DFT-LDA predicts that monoclinic ordered Sc₀.₆In₀.₄N [C2/m, monoclinic] has a theoretical E_gap of 1.10 eV.

hybrid DFT (HSE06) gives monoclinic ordered Hf₀.₅Ti₀.₅O₂ [P2₁/m, monoclinic] a theoretical E_gap of 4.87 eV. In experiments on Hf0.5Ti0.5O2 (orthorhombic, Pbcn), the optical gap is 3.42 eV (film, as deposited, indirect allowed transition, XPS Hf:Ti 0.48:0.52, optical absorption).

DFT (PBE) predicts that orthorhombic K₄NaAgCl₆ [Cmmm, orthorhombic] has a theoretical E_gap of 2.78 eV.

HSE06@PBE gives monoclinic ordered Zn₀.₇₅Cd₀.₂₅Te₀.₂₅Se₀.₅S₀.₂₅ [Cm, monoclinic] a theoretical E_gap of 1.68 eV.

HSE06@PBE predicts that a two-dimensional structure of monoclinic GeP [C2/m, monoclinic] (number of layers: 2) has a theoretical E_gap of 1.21 eV. Experiment gives bulk GeP (C2/m) a band gap of 0.9 eV.

PBE0@PBE predicts that the (010) surface of LaYO3 [P21/m] (5.6 Å film) has a theoretical E_gap of 4.60 eV.

HSE06@PBE predicts that a sheet of WMoS4 [Pmma] (2 layers) has a theoretical E_gap of 1.78 eV. In experiments on WMoS4 (alloy, P63/mmc), the band gap is 2.2 eV (1 layer, 300 K, scanning tunnelling spectroscopy).

PBE0@PBE predicts that monoclinic In₄N₃Br₃ [Cm, monoclinic] has a theoretical E_gap of 0.72 eV.

DFT (PBEsol) predicts that a two-dimensional structure of trigonal TiS₂ [P-3m1, trigonal] (layer count 1) has a theoretical E_gap of 0.00 eV. Experiment gives TiS2 (P-3m1) a band gap of 1.0 eV (film, 1 layer, ARPES).

HSE06@PBE gives a (100)-oriented surface of tetragonal K₂HgO₂ [I4/mmm, tetragonal] (5.8 Å slab) a theoretical E_gap of 1.91 eV.

SCAN gives a (100) surface slab of TaMoGe₂Si₂ (thickness: approx. 8 Å, indexing: ordered cell) a theoretical E_gap of 0.00 eV.

WC predicts that the (010) surface of cerussite (PbCO3) [Pnma] (5.2 Å film) has a theoretical E_gap of 3.71 eV. In experiments on bulk PbCO3 (Pnma), the band gap is 4.4 eV.

HSEsol predicts that epsilon-FeSi [P2₁3, cubic] (remark: doubtful: the step to a band edge, which was taken from another method's bands, may not hold here) has a theoretical E_gap of 1.37 eV. In experiments on it, the band gap is 0.04 eV (approximate, correlated semiconductor, low-temperature gap).

hybrid DFT (HSE06) gives a two-dimensional structure of orthorhombic CrOCl [Pmmn, orthorhombic] (layer count 1) a theoretical E_gap of 3.38 eV. Experiment gives bulk CrOCl (Pmmn) a band gap of 3.2 eV.

DFT (PBEsol) gives a sheet of MoSeTe [P-3m1] (2 layers) a theoretical E_gap of 0.66 eV.

DFT-LDA predicts that tetragonal YSi₂TaO₈ [I-4, tetragonal] has a theoretical E_gap of 3.51 eV.

DFT (PBEsol) predicts that a (100)-oriented surface of monoclinic RuNi [C2/m, monoclinic] (8.3 Å slab) has a theoretical E_gap of 0.00 eV.

WC predicts that zinc blende Si₀.₅Ge₀.₅ has a theoretical E_gap of 0.55 eV. Experiment gives Si0.5Ge0.5 (alloy, amorphous) an optical gap of 1.43 eV (film, hydrogenated a-Si,Ge:H, about 50 at.% Ge, magnetron sputtered, Tauc plot).

PBE+D3(BJ) gives a two-dimensional structure of rhombohedral InSbTe₃ [R3m, rhombohedral] (layer count 1) a theoretical E_gap of 0.29 eV.

DFT-LDA gives a sheet of AlSe [C2/m] (3 layers) a theoretical E_gap of 1.24 eV.

HSE06@PBE predicts that orthorhombic LaLuO₂Cl₂ [Imma, orthorhombic] has a theoretical E_gap of 6.69 eV.

DFT-LDA gives a (110)-oriented surface of 3C-SiC (9.3 Å thick hydrogen-passivated film) a theoretical E_gap of 1.96 eV. Experimentally, bulk SiC (cubic, F-43m) has a band gap of 2.39 eV (300 K).

r2SCAN0 predicts that a (110)-oriented surface of tetragonal YPaO₄ [I4₁/amd, tetragonal] (7.5 Å slab) has a theoretical E_gap of 5.57 eV.

revPBE gives a (11-20)-oriented surface of WC-type MoC (8.8 Å slab) a theoretical E_gap of 0.00 eV. Experiment gives bulk MoC (NaCl type, Fm-3m) a band gap of 0 eV (a metal, no gap).

DFT (PBEsol) predicts that a (100)-oriented surface of tetragonal Y₂Pd₂Pb [P4/mbm, tetragonal] (7.7 Å slab) has a theoretical E_gap of 0.00 eV.

PBE0@PBE predicts that a two-dimensional structure of hexagonal GaS (number of layers: 2) has a theoretical E_gap of 3.46 eV. When GaS (hexagonal layered, P63/mmc) is measured, the optical gap is 3.02 eV (few layers, film, 2 layers, UV-visible absorption spectroscopy).

optB88-vdW gives a (001)-oriented surface of orthorhombic Ag₂Cd [Immm, orthorhombic] (18.0 Å slab) a theoretical E_gap of 0.00 eV.

DFT-LDA predicts that the (001) surface of TiW2 [Fmmm] (6.7 Å film) has a theoretical E_gap of 0.00 eV.

HSEsol gives a (11-20)-oriented surface of trigonal ordered Sc₀.₅In₀.₂₅Al₀.₂₅N [P3m1, trigonal] (6.9 Å slab) a theoretical E_gap of 2.55 eV.

PBE+SOC predicts that a (11-20)-oriented surface of WC-type NbN (8.8 Å slab) has a theoretical E_gap of 0.00 eV. Experiment gives bulk NbN (Fm-3m) a band gap of 0 eV (a metal, no gap).

MS2 gives a (001) surface slab of HfVGe (roughly 7 angstroms thick, using the ordered phase's crystallographic axes, outermost germanium atoms replaced by arsenic) a theoretical E_gap of 0.00 eV.

DFT-LDA gives a two-dimensional structure of monoclinic TaMoSe₄ [Cm, monoclinic] (layer count 1) a theoretical E_gap of 0.00 eV.